formula; space group; system; method; remark; result; measured
Nb1 O4 V1; Imm2, no. 44; -; DFT (PBEsol); -; "N(E) within ~0.2 eV of E_F 0.252 states/eV per atom; spin polarization around the Fermi energy 75.36 %; maximum local spin moment 1.155 μ_B"; -
(1 0 0) ordered TiGe₀.₅Si₁.₅ surface; C2, no. 5; 6.3 Å thick; DFT (PBEsol); -; N(E) within ~0.2 eV of E_F 0.653 states/eV per atom; -
delafossite PdCoO₂; -; -; DFT (r2SCAN); doubtful; N(E) within ~0.2 eV of E_F 0.115 states/eV per atom; -
(1 0 0) ordered TiSi₀.₅Ge₁.₅ surface; C2, no. 5; 6.5 Å thick; DFT (PBE); -; N(E) within ~0.2 eV of E_F 0.674 states/eV per atom; -
Se1 Tl1; P6₃/mmc, no. 194; -; PBE+D3(BJ); -; "N(E) within ~0.2 eV of E_F 0.542 states/eV per atom; average Fermi velocity 5.397 10⁵ m/s"; -
ordered NiGe₀.₅Si₀.₅; P2₁/m, no. 11; -; DFT (PBE); -; N(E) within ~0.2 eV of E_F 0.270 states/eV per atom; -
Nb1 S1 Te1; R3m, no. 160; 2D slab, 2-layer; rSCAN; -; N(E) within ~0.2 eV of E_F 1.053 states/eV per atom; -
α-TiO; C2/m; (100) surface, 5.3 Å film; rev-vdW-DF2; -; N(E) within ~0.2 eV of E_F 0.656 states/eV per atom; -
(1 0 0) Co2 Si2 Zr1 surface; I4/mmm, no. 139; 3.7 Å thick; DFT (PBEsol); -; N(E) within ~0.2 eV of E_F 0.882 states/eV per atom; -
WGeSn; C2/m; (100) surface, 4.3 Å film; DFT (r2SCAN); -; N(E) within ~0.2 eV of E_F 1.125 states/eV per atom; -
Cd1 Ti1; P4/nmm, no. 129; -; DFT (r2SCAN); -; "N(E) within ~0.2 eV of E_F 0.541 states/eV per atom; average Fermi velocity 3.841 10⁵ m/s"; -
Fe1 Ni2 Pt1; Pmmm, no. 47; -; DFT-LDA; -; "N(E) within ~0.2 eV of E_F 1.202 states/eV per atom; average Fermi velocity 2.465 10⁵ m/s; spin polarization around the Fermi energy -46.16 %; maximum local spin moment 2.720 μ_B"; -
CoCu; C2/m; -; DFT (PBEsol); -; "N(E) within ~0.2 eV of E_F 0.840 states/eV per atom; average Fermi velocity 3.017 10⁵ m/s; spin polarization around the Fermi energy -60.61 %; maximum local spin moment 1.531 μ_B"; -
Co2Pd; -; (110) film, about 7 Å thick ({100} on the underlying cubic axes), with Cu for the outermost Pd; rVV10; -; "N(E) within ~0.2 eV of E_F 0.939 states/eV per atom; spin polarization around the Fermi energy -67.37 %; maximum local spin moment 1.829 μ_B"; -
3R-NbS2; R3m; -; DFT-LDA; -; "N(E) within ~0.2 eV of E_F 0.940 states/eV per atom; average Fermi velocity 2.284 10⁵ m/s"; -
(0 1 0) Si2 Sr1 Zn2 surface; Imm2, no. 44; 6.6 Å thick; DFT-LDA; doubtful; N(E) within ~0.2 eV of E_F 0.481 states/eV per atom; -
MoP2; C2/m; -; DFT (PBE); -; N(E) within ~0.2 eV of E_F 0.219 states/eV per atom; -
(1 0 0) Pb3 Sr2 surface; P4/mbm, no. 127; 16.9 Å thick; r²SCAN+D3(BJ); -; N(E) within ~0.2 eV of E_F 0.532 states/eV per atom; -
Hf1 Se2 Te2 Zr1; Pm, no. 6; 2D slab, 1-layer-thick film; DFT-LDA; -; N(E) within ~0.2 eV of E_F 0.223 states/eV per atom; -
NiAl; -; (110) film, about 14 Å thick; DFT (PBE); -; N(E) within ~0.2 eV of E_F 0.497 states/eV per atom; -
HfTiN2; P4/mmm; -; DFT (r2SCAN); -; "N(E) within ~0.2 eV of E_F 0.397 states/eV per atom; average Fermi velocity 7.605 10⁵ m/s"; -
L10 NiPt; P4/mmm, no. 123; -; DFT (PBEsol); -; "N(E) within ~0.2 eV of E_F 1.459 states/eV per atom; average Fermi velocity 3.192 10⁵ m/s; spin polarization around the Fermi energy -51.92 %; maximum local spin moment 0.761 μ_B"; Ni0.5Pt0.5 (alloy, Fm-3m): ordered moment 0.28 μB (for Ni, magnetic diffuse neutron scattering)
La1 O1; Fm3̄m, no. 225; -; DFT (PBEsol); -; "N(E) within ~0.2 eV of E_F 0.484 states/eV per atom; average Fermi velocity 7.244 10⁵ m/s"; -
(1 1 0) Ir1 Ru1 surface; P4/mmm, no. 123; 5.7 Å thick; DFT (PBEsol); -; N(E) within ~0.2 eV of E_F 1.369 states/eV per atom; -
(1 0 0) In1 Ni2 Sb1 surface; Pmn2₁, no. 31; 5.8 Å thick; DFT (PBE); -; N(E) within ~0.2 eV of E_F 0.727 states/eV per atom; -
(1 0 0) Al2 Ni1 Ti1 surface; I4/mmm, no. 139; 4.3 Å thick; DFT (r2SCAN); -; N(E) within ~0.2 eV of E_F 1.038 states/eV per atom; -
NbNiAl2; I-4m2; -; DFT (PBEsol); -; "N(E) within ~0.2 eV of E_F 0.872 states/eV per atom; average Fermi velocity 2.856 10⁵ m/s"; -
Au1 In4; Ccce, no. 68; -; DFT (PBE); -; N(E) within ~0.2 eV of E_F 0.402 states/eV per atom; -
(1 0 0) Co1 Fe2 surface; Fmmm, no. 69; 5.6 Å thick; DFT (PBEsol); -; "N(E) within ~0.2 eV of E_F 1.102 states/eV per atom; spin polarization around the Fermi energy -60.08 %; maximum local spin moment 2.852 μ_B"; -
(1 1 1) fluorite-type CoSi₂ surface; -; 15.4 Å thick; DFT (PBE); -; N(E) within ~0.2 eV of E_F 0.470 states/eV per atom; -
beta-SrSi2; I41/amd; -; PBEsol+D3(BJ); -; N(E) within ~0.2 eV of E_F 0.305 states/eV per atom; -
Ag1 Pt2 Zn1; P4/mmm, no. 123; -; DFT-LDA; -; "N(E) within ~0.2 eV of E_F 0.346 states/eV per atom; average Fermi velocity 8.998 10⁵ m/s"; -